First-principles data

At the PBE level, the molybdenum nickel phosphide Mo2Ni3P (No. 194) shows a magnetic moment of 0.07 Bohr magnetons per atom.

At the PBEsol level, the yttrium silver oxide Y2AgO4 (No. 139) shows a unit-cell edge length a of 3.996 Å, a c-axis lattice parameter of 11.42 Å, a volumetric mass density of 6.369 g/cm³, an average distance from each atom to its closest neighbor of 2.155 Å, a minimum distance from Y to its nearest neighbors of 2.273 Å and a maximum distance from Y to its first-shell neighbors of 2.273 Å.

When BaCuTeF (P4/nmm) is measured, a = 4.43, c = 9.371 Å (cell quoted from ICSD entry 245624). According to PBEsol, BaCuTeF (P4/nmm) has a volumetric mass density of 6.546 g/cm³, an average distance from each atom to its closest neighbor of 2.636 Å, a unit-cell edge length a of 4.362 Å, a c-axis lattice parameter of 9.264 Å and a ⟨d⟩ from the Te site to its 4 NNs of 2.644 Å.

Measurements on unstrained CoFe (CuZn type, Pm-3m) find an ordered moment of 3 μB (for Fe, ordered state). According to WC, CoFe (P-6m2) (-0.5% biaxial strain in the (0001) plane) has a density of states within about 0.2 eV of the Fermi energy of 1.607 states/eV per atom, an avg. Fermi velocity vF of 2.250 10⁵ m/s, a spin polarization near EF of -46.66 % and a maximum local spin moment of 2.259 μ_B.

According to PBE, Mn2PCl (No. 99) has a maximum local spin moment of 3.283 μ_B.

At the SevenNet-0 (machine-learned potential) level, intermetallic CoAu2Cu (No. 12) ((100) in-plane biaxial strain of +1%) shows a V/N of 15.3 Å^3/atom.

According to PBEsol, In3Ga3NAs5 (No. 6) has a V/N of 23.0 Å^3/atom.

At the r2SCAN level, SnSi7C4 (No. 156) (remark: doubtful: it includes the strain energy of another functional's geometry) shows an enthalpy of formation of 0.16 eV/atom.